crystal, space group, system, functional, remark, result, experiment
NbWS4, P-6m2, -, GFN1-xTB (tight binding), -, electronic DOS in a window of about ±0.4 eV centered on the Fermi energy 0.491 states/eV per atom, -
monoclinic ZrSnSe₄, P2/m, "2D form, number of layers: 2", PBE+D3(BJ), -, cleavage energy E_cl 0.41 J m⁻², -
cubic AgCo₃, Pm-3m, -, PET-OMat-S (machine-learned potential), -, average volume per atom 12.6 Å³/atom, -
orthorhombic GeSiO₄(110) slab, C222₁, 10.0-Å-thick slab, PBE, -, ionisation energy 8.21 eV, -
rhombohedral PtTe(10-11) slab, R-3m, 10.1-Å-thick slab, PBEsol, -, E_vac − E_F 4.82 eV, -
monoclinic Na₃Li₃CdBr₈, C2/m, -, r2SCAN+D3(BJ), doubtful, reciprocal of the direction-averaged inverse hole effective mass 1.508 m_e, -
NiAs-type SnCu, -, -, LDA, -, a 4.076 Å; length of lattice vector c 4.936 Å, "a = 4.198, c = 5.096 Å (NiAs type)"
rhombohedral In₂GaAl₂As₅(11-20) slab, R3m, 4.1-Å-thick slab, PET-OMat-S (machine-learned potential), -, surface energy σ 0.44 J m⁻², -
hexagonal MoWN₂, P-6m2, "neutral W-on-Mo antisite defect (W_Mo), 32-atom supercell", RPBE, -, electronic DOS in a window of about ±0.4 eV centered on the Fermi energy 0.525 states/eV per atom, -
orthorhombic Pb₂ZrTiO₆(010) slab, Amm2, 8.0-Å-thick slab, LDA, -, ionisation energy 5.73 eV, -
rhombohedral GeS(11-20) slab, R3m, 11.3-Å-thick slab, PBE, "doubtful: the cells may differ in a second way, such as a distortion that only some of them made, so their differences needn't come from the stated change", computed E_g 1.10 eV, bulk GeS (Pnma): band gap 1.65 eV
trigonal Ga₃P₂Sb, P3m1, -, LDA, -, electronic DOS in a window of about ±0.4 eV centered on the Fermi energy 0.055 states/eV per atom, -
monoclinic Sc₂InGaO₆, Cm, "N-for-O substitution (N_O) (next to 1 Ga), sublattice concentration 1/18", PBEsol, doubtful: it includes the strain energy of another functional's geometry, substitutional energy 5.10 eV, -
rhombohedral K₄PtPd(11-20) slab, R-3m, 5.4-Å-thick slab, vdW-DF, -, computed E_g 1.03 eV, -
zinc-blende AlP, F-43m, "neutral Al vacancy (V_Al), 54-atom supercell", PBE, -, average displacement of first-nearest-neighbor atoms away from the defect site -0.001 Å; largest displacement of a host atom 0.026 Å, -
Na2CdPb, F-43m, -, PBE, -, computed E_g 0.00 eV, -
rhombohedral CdZnO₂(11-20) slab, R3m, 5.1-Å-thick slab, PBEsol+D3, -, electron affinity (EA) 4.27 eV, -
cubic SrEuTi₂O₆, Fm-3m, -, PBEsol+U, -, net magnetization 0.70 Bohr magnetons per atom, -
orthorhombic PtPdGe₂, Pmn2₁, -, MACE-MPA-0 (machine-learned potential), -, B_0 129 GPa, -
monoclinic CoAl₇(010) slab, C2/m, 4.3-Å-thick slab, PBEsol, -, E_vac − E_F 4.32 eV, -
monoclinic Pt₂GeSi, P2₁/m, -, PET-OMat-S (machine-learned potential), -, G_H 50.21 GPa; Hill-averaged Young's modulus 135.9 GPa; maximum zone-centre vibrational frequency of the computational cell 375.1 cm^-1, -
rhombohedral ScAlIn₂O₆, R3, -, MACE-MPA-0+D3(BJ) (machine-learned potential), -, B_0 178 GPa, -
low cristobalite (SiO₂), -, "(001) facet, 5.3-Å-thick slab", PET-OMat-S (machine-learned potential), -, surface energy σ 1.92 J m⁻², SiO2 (phase not stated): mean surface energy 0.307 J/m² (silica)
rhombohedral BiI₃, R-3, "2D form, 1L nanosheet", PBE0@PBE, "doubtful: the k-points may have missed a band edge, or a crossing of bands", ionisation energy 7.36 eV, "BiI3 (R-3): ionisation energy 6.3 eV (film, ultraviolet photoelectron spectroscopy)"